At the r2SCAN level, K4PdPtH4 (Cmmm) shows a volumetric mass density of 3.741 g/cm^3, an average distance from each atom to its closest neighbor of 2.121 angstrom, a unit cell dimension a of 5.804 angstrom, a cell length b of 12.17 angstrom, a c of 5.804 angstrom and a ⟨d_NN⟩ (K site, 5-fold coordination) of 2.879 angstrom.
According to r2SCAN, TaMo2 (Cmcm, #63) has a volumetric mass density of 12.64 g/cm^3, an average distance from each atom to its closest neighbor of 2.745 angstrom, a unit cell dimension a of 4.509 angstrom, a cell length b of 13.59 angstrom, a c of 3.195 angstrom and a ⟨d_NN⟩ (Ta site, 8-fold coordination) of 2.785 angstrom.
At the r2SCAN level, LuCu4Au (F-43m, #216) shows a volumetric mass density of 12.13 g/cm^3, an average distance from each atom to its closest neighbor of 2.610 angstrom, a unit cell dimension a of 6.999 angstrom and a ⟨d_NN⟩ (Cu site, 6-fold coordination) of 2.475 angstrom. In the lab, it shows a = 7.037 Å (powder XRD).
According to r2SCAN, Mg4NiGa (I422, #97) has a volumetric mass density of 3.442 g/cm^3, an average distance from each atom to its closest neighbor of 2.680 angstrom, a unit cell dimension a of 6.594 angstrom, a c of 5.007 angstrom and a ⟨d_NN⟩ (Ni site, 10-fold coordination) of 2.716 angstrom.
According to r2SCAN, MnFe2In (Fm-3m, #225) (remark: not the ground state) has a volumetric mass density of 8.105 g/cm^3, an average distance from each atom to its closest neighbor of 2.656 angstrom, a unit cell dimension a of 6.133 angstrom and a ⟨d_NN⟩ (In site, 8-fold coordination) of 2.656 angstrom.
According to r2SCAN, NbTi3Si2Ge2 (Pm) has a volumetric mass density of 5.862 g/cm^3, an average distance from each atom to its closest neighbor of 2.514 angstrom, a unit cell dimension a of 5.070 angstrom, a cell length b of 3.652 angstrom, a c of 7.158 angstrom and an interaxial angle β in the conventional cell of 110.6 °.
According to r2SCAN+D3(BJ), AlGaTe3 (P21/m) has a volumetric mass density of 4.978 g/cm^3, an average distance from each atom to its closest neighbor of 2.644 angstrom, a unit cell dimension a of 6.966 angstrom, a cell length b of 4.007 angstrom, a c of 11.52 angstrom and an interaxial angle β in the conventional cell of 95.98 °.
According to r2SCAN, CdZrPbO5 (P-1, #2) has a volumetric mass density of 7.330 g/cm^3, an average distance from each atom to its closest neighbor of 2.102 angstrom, a unit cell dimension a of 5.501 angstrom, a cell length b of 6.292 angstrom, a c of 7.591 angstrom and a ⟨d_NN⟩ (Cd site, 6-fold coordination) of 2.346 angstrom.
According to r2SCAN+D3(BJ), Sc4O4IBr3 (Cm) has a volumetric mass density of 4.115 g/cm^3, an average distance from each atom to its closest neighbor of 2.349 angstrom, a unit cell dimension a of 18.50 angstrom, a cell length b of 3.771 angstrom, a c of 7.084 angstrom and an interaxial angle β in the conventional cell of 94.53 °.
According to r2SCAN, TlIn3P2Bi2 (C2) has a volumetric mass density of 6.675 g/cm^3, an average distance from each atom to its closest neighbor of 2.672 angstrom, a unit cell dimension a of 14.08 angstrom, a cell length b of 6.371 angstrom, a c of 6.389 angstrom and an interaxial angle β in the conventional cell of 116.8 °.
According to PBEsol, InRhTe2 (R-3m, #166) has a volumetric mass density of 6.826 g/cm^3, an average distance from each atom to its closest neighbor of 2.769 angstrom, a unit cell dimension a of 3.766 angstrom, a c of 28.11 angstrom and a ⟨d_NN⟩ (In site, 2-fold coordination) of 3.231 angstrom.
According to r2SCAN, NbAu4 (Fmmm, #69) has a volumetric mass density of 16.70 g/cm^3, an average distance from each atom to its closest neighbor of 2.890 angstrom and an average distance d_avg from Nb to the 12 nearest atoms of 2.887 angstrom.
According to r2SCAN+D3(BJ), ordered YOI0.75Br0.25 (Cm, #8) has a volumetric mass density of 4.849 g/cm^3, an average distance from each atom to its closest neighbor of 2.537 angstrom, a unit cell dimension a of 19.53 angstrom, a cell length b of 4.026 angstrom, a c of 7.675 angstrom and an interaxial angle β in the conventional cell of 92.72 °.
According to r2SCAN, Fe3Ni (P6_3/mmc, #194) (remark: not the ground state) has a volumetric mass density of 7.959 g/cm^3, an average distance from each atom to its closest neighbor of 2.475 angstrom, a unit cell dimension a of 5.022 angstrom, a c of 4.321 angstrom and a ⟨d_NN⟩ (Ni site, 12-fold coordination) of 2.549 angstrom.
At the r2SCAN level, TiMoAl (P63/mmc) shows a volumetric mass density of 6.075 g/cm^3, an average distance from each atom to its closest neighbor of 2.619 angstrom, a unit cell dimension a of 4.493 angstrom, a c of 5.340 angstrom and a ⟨d_NN⟩ (Mo site, 14-fold coordination) of 2.882 angstrom.
According to r2SCAN, Mg2Al (P6_3/mmc, #194) has a volumetric mass density of 2.076 g/cm^3, an average distance from each atom to its closest neighbor of 2.973 angstrom, a unit cell dimension a of 3.066 angstrom, a c of 14.86 angstrom and a ⟨d_NN⟩ (Al site, 12-fold coordination) of 3.019 angstrom.
At the r2SCAN level, ordered Cu2GeSe0.5S0.5Te2 (Cm, #8) shows a volumetric mass density of 5.791 g/cm^3, an average distance from each atom to its closest neighbor of 2.415 angstrom, a unit cell dimension a of 7.035 angstrom, a cell length b of 12.33 angstrom, a c of 7.035 angstrom and an interaxial angle β in the conventional cell of 106.4 °.
According to r2SCAN, BaMg2P2O8 (R-3, #148) has a volumetric mass density of 3.974 g/cm^3, an average distance from each atom to its closest neighbor of 1.721 angstrom, a unit cell dimension a of 4.849 angstrom, a c of 23.14 angstrom and a ⟨d_NN⟩ (P site, 4-fold coordination) of 1.547 angstrom.
According to PBEsol, MgCeCo2P2 (P-3m1, #164) has a volumetric mass density of 6.567 g/cm^3, an average distance from each atom to its closest neighbor of 2.425 angstrom, a unit cell dimension a of 3.934 angstrom, a c of 6.495 angstrom and a ⟨d_NN⟩ (Ce site, 14-fold coordination) of 3.119 angstrom.
According to r2SCAN, Al3As2Sb (P3m1) has a volumetric mass density of 3.905 g/cm^3, an average distance from each atom to its closest neighbor of 2.492 angstrom, a unit cell dimension a of 4.132 angstrom, a c of 10.14 angstrom and a ⟨d_NN⟩ (Al site, 4-fold coordination) of 2.534 angstrom.
At the PBEsol level, Sc3Pb (P63/mmc) shows a volumetric mass density of 6.245 g/cm^3, an average distance from each atom to its closest neighbor of 3.156 angstrom, a unit cell dimension a of 6.409 angstrom, a c of 5.114 angstrom and a ⟨d_NN⟩ (Sc site, 10-fold coordination) of 3.174 angstrom.
At the r2SCAN level, ordered Mg0.25Zn0.25Cd0.5Te (Amm2, #38) shows a volumetric mass density of 5.168 g/cm^3, an average distance from each atom to its closest neighbor of 2.735 angstrom, a unit cell dimension a of 4.537 angstrom, a cell length b of 9.098 angstrom, a c of 12.84 angstrom and an average distance d_avg from Zn to the 4 nearest atoms of 2.691 angstrom.
According to PBEsol, Nb4C3 (R3m, #160) has a volumetric mass density of 7.907 g/cm^3, an average distance from each atom to its closest neighbor of 2.183 angstrom, a unit cell dimension a of 3.118 angstrom, a c of 30.50 angstrom and a d_avg (Nb site to first-shell neighbours) of 2.207 angstrom.
According to rVV10, Mo3SSe5 (P3m1, #156) has a volumetric mass density of 6.368 g/cm^3, an average distance from each atom to its closest neighbor of 2.557 angstrom, a unit cell dimension a of 3.337 angstrom, a c of 19.33 angstrom and a ⟨d_NN⟩ (Mo site, 6-fold coordination) of 2.566 angstrom.
At the r2SCAN level, WIn2BiO8 (Cmmm) shows a volumetric mass density of 7.990 g/cm^3, an average distance from each atom to its closest neighbor of 2.010 angstrom, a unit cell dimension a of 6.786 angstrom, a cell length b of 6.958 angstrom, a c of 6.606 angstrom and a ⟨d_NN⟩ (Bi site, 6-fold coordination) of 2.229 angstrom.
At the r2SCAN level, Au4SnIn (Cmmm) shows a volumetric mass density of 14.29 g/cm^3, an average distance from each atom to its closest neighbor of 2.788 angstrom, a unit cell dimension a of 5.437 angstrom, a cell length b of 8.402 angstrom, a c of 5.198 angstrom and a ⟨d_NN⟩ (Sn site, 12-fold coordination) of 3.100 angstrom.
At the r2SCAN level, Ni3Si (P6_3/mmc, #194) shows a volumetric mass density of 8.134 g/cm^3, an average distance from each atom to its closest neighbor of 2.428 angstrom, a unit cell dimension a of 4.936 angstrom, a c of 3.950 angstrom and a ⟨d_NN⟩ (Si site, 12-fold coordination) of 2.448 angstrom. Measurements on Ni3Si (cubic, Pm-3m) find a density of 7.9 g/cm³.
According to r2SCAN, VAu4 (I4/m, #87) (remark: not the ground state) has a volumetric mass density of 16.46 g/cm^3, an average distance from each atom to its closest neighbor of 2.833 angstrom, a unit cell dimension a of 6.496 angstrom, a c of 4.012 angstrom and a ⟨d_NN⟩ (V site, 12-fold coordination) of 2.869 angstrom. Experimentally, VAu4 (I4/m) has a = 6.4, c = 3.98 Å (Ni4Mo type).
According to r2SCAN, SrCaZnTeO6 (Cm) has a volumetric mass density of 5.660 g/cm^3, an average distance from each atom to its closest neighbor of 2.038 angstrom, a unit cell dimension a of 9.606 angstrom, a cell length b of 5.562 angstrom, a c of 5.607 angstrom and an interaxial angle β in the conventional cell of 125.3 °.
At the r2SCAN level, KVBr5Cl (Imm2, #44) shows a volumetric mass density of 3.388 g/cm^3, an average distance from each atom to its closest neighbor of 2.528 angstrom, a unit cell dimension a of 7.367 angstrom, a cell length b of 8.570 angstrom, a c of 8.150 angstrom and a mean nearest-neighbour (NN) separation for chlorine of 2.259 angstrom.
According to PBEsol, BaAl4 (I4/mmm, #139) has a volumetric mass density of 3.555 g/cm^3, an average distance from each atom to its closest neighbor of 2.836 angstrom, a unit cell dimension a of 4.510 angstrom, a c of 11.26 angstrom and a ⟨d_NN⟩ (Ba site, 16-fold coordination) of 3.531 angstrom. In the lab, it shows a density of 3.54 g/cm³ (X-ray density) and a = 4.566, c = 11.278 Å (body-centred tetragonal BaAl4 type).
At the PBEsol level, ordered Mg2Sn0.75Ge0.25 (Pm-3m, #221) shows a volumetric mass density of 3.525 g/cm^3, an average distance from each atom to its closest neighbor of 2.839 angstrom, a unit cell dimension a of 6.646 angstrom, an average distance d_avg from Ge to the 8 nearest atoms of 2.819 angstrom and an average distance d_avg from Sn to the 8 nearest atoms of 2.898 angstrom.